In experiments on SnO2 (P42/mnm), the volume is 11.92 Å³/atom (diffraction). At the PBE0 level, anatase-type SnO2 in I41/amd shows a volume of 13.5 Å³/atom.